First-principles data

Crystal & Symmetry & Case & Theory & Remark & Result & measured \\
\hline
FeScBa$_2$O$_6$ & No. 123 & 67% unlike-species pairs, P4/mmm ordering & DFT-PBEsol & - & maximum site-projected spin moment 2.415 μ_B; energy relative to the Fm$\bar{3}$m ordering 29.53 meV/atom & - \\
VCrRbCl$_6$ & No. 163 & +1.5% biaxial strain in (0001), no Poisson relaxation & WC & - & maximum site-projected spin moment 3.023 μ_B & - \\
Pt$_3$CrSe$_8$ & No. 12 & - & HSE12s & - & maximum site-projected spin moment 3.177 μ_B & - \\
Ti$_2$TaHfO$_8$ & No. 12 & +4.5% biaxial strain in (001), no Poisson relaxation & hybrid DFT (HSE06) & - & maximum site-projected spin moment 0.484 μ_B & - \\
MnCaO$_2$ & No. 59 & at a pressure of 2 GPa & OFR2 & - & maximum site-projected spin moment 4.462 μ_B & - \\
CuLaF$_6$ & No. 148 & - & hybrid DFT (HSE06) & - & maximum site-projected spin moment 1.237 μ_B & - \\
nickel thioindate & No. 82 & - & hybrid DFT (HSE06) & - & maximum site-projected spin moment 1.482 μ_B & - \\
Cs2LiCrH6 & P-3m1 & spins alternating (10-10) planes & DFT (r2SCAN) & - & maximum site-projected spin moment 3.013 μ_B; total energy with respect to the ferromagnetically initialized calculation 0.02 meV per Cr atom & - \\
MnAl2 & P4/mmm & spins parallel & AM05+SOC & doubtful & maximum site-projected spin moment 1.159 μ_B & - \\
TbNaSe$_2$ & No. 166 & - & DFT (r2SCAN) & - & maximum site-projected spin moment 5.806 μ_B & - \\
neptunium trihydride & No. 164 & +3.6% biaxial strain in (0001), no Poisson relaxation & GAM & - & maximum site-projected spin moment 3.812 μ_B & - \\
NaPuCO5 & P63/mmc & +2.4% (11-20) biaxial strain & LDA+U & - & maximum site-projected spin moment 2.387 μ_B & - \\
perovskite strontium ferrate(IV) & - & two-up, one-down spin sequence & PBEsol+SOC & - & maximum site-projected spin moment 2.804 μ_B; maximum absolute site-resolved orbital moment m$_{orb}$ 0.028 μ_B; total energy with respect to the ferromagnetically initialised state 211.4 meV per Fe atom & SrFeO3 (cubic perovskite, Pm-3m): ordered moment 2.7 μB (for Fe, spiral order, near-stoichiometric oxygen) \\
Li4CrFe3O8 & P2/m & -0.8% biaxial strain in the (001) plane & DFT (r2SCAN) & - & maximum site-projected spin moment 4.104 μ_B; strain-induced change in total energy 1.572 meV/atom; average of the two in-plane principal stresses (tension taken as positive) -3.218 GPa & - \\
RbGdS2 & P63/mmc & - & HLE17 & - & maximum site-projected spin moment 6.588 μ_B & - \\
Na2IrF6 & P-31m & at 5 GPa & r²SCAN+rVV10 & - & maximum site-projected spin moment 0.598 μ_B & - \\
PuCl3 & P63/mmc & - & LDA+U & - & maximum site-projected spin moment 4.737 μ_B & - \\
KGdO2 & R-3m & - & MS-PBEl & - & maximum site-projected spin moment 6.816 μ_B & - \\
AmRbO$_2$F$_2$ & No. 166 & - & DFT (r2SCAN) & doubtful: the cells may be in different spin or electronic states, so their differences needn't come from the stated change & maximum site-projected spin moment 3.530 μ_B & - \\
NiCrF$_6$ & No. 148 & biaxially strained by -3% in the (0001) plane & GAM & - & maximum site-projected spin moment 2.341 μ_B; strain-induced change in total energy 4.721 meV/atom; average of the two in-plane principal stresses (tension taken as positive) -1.819 GPa & - \\
MnAg$_2$SeO$_6$ & No. 146 & using the Ag$_2$MnTeO$_6$ cell parameters & hybrid DFT (HSE06) & - & maximum site-projected spin moment 3.085 μ_B; median energy of optical transitions 5.762 eV & - \\
HoAs2O4Cl & P4/mmm & - & LDA+U+SOC & - & maximum site-projected spin moment 3.790 μ_B; maximum absolute site-resolved orbital moment m$_{orb}$ 5.023 μ_B & - \\
CsMnBr3 & P63/mmc & +2% biaxial strain in the (0001) plane, other dimensions held & DFT (r2SCAN) & not the ground state & maximum site-projected spin moment 4.605 μ_B; atomic orbital magnetic moment (most magnetic element) 0.013 μ_B; strain-induced change in total energy 2.724 meV/atom; average of the two in-plane principal stresses (tension taken as positive) 0.611 GPa & unstrained CsMnBr3 (P63/mmc): ordered moment 3.3 μB (for Mn, neutron diffraction) \\
IrBaK$_2$O$_4$ & No. 119 & - & SCAN & - & maximum site-projected spin moment 1.652 μ_B & - \\
MnZrSrBaO$_6$ & No. 216 & 120° spiral spin structure & DFT (LDA) & - & maximum site-projected spin moment 2.298 μ_B; energy relative to the ferromagnetically initialized state -44.71 meV per Mn atom & - \\
FeSc$_3$Se$_6$ & No. 148 & - & HLE17 & - & maximum site-projected spin moment 3.639 μ_B & - \\
IrMn$_2$O$_4$ & No. 10 & - & SCAN+rVV10 & - & maximum site-projected spin moment 4.476 μ_B & - \\
VMgF$_6$ & No. 12 & - & DFT (r2SCAN) & - & maximum site-projected spin moment 0.839 μ_B & - \\
CrKF$_6$ & No. 148 & two-up, one-down spin sequence & DFT (r2SCAN) & - & maximum site-projected spin moment 0.849 μ_B; E − E(FM start) 0.518 meV per Cr atom & - \\
SrSc2FeO6 & R-3 & - & DFT (r2SCAN) & - & maximum site-projected spin moment 1.876 μ_B & - \\
CrLaCl$_2$F$_4$ & No. 139 & AFM, alternating (101) planes & PBE0 & - & maximum site-projected spin moment 2.578 μ_B & - \\
beta-cobalt tetraborate & - & ferromagnetic & r²SCANh & - & maximum site-projected spin moment 2.748 μ_B & - \\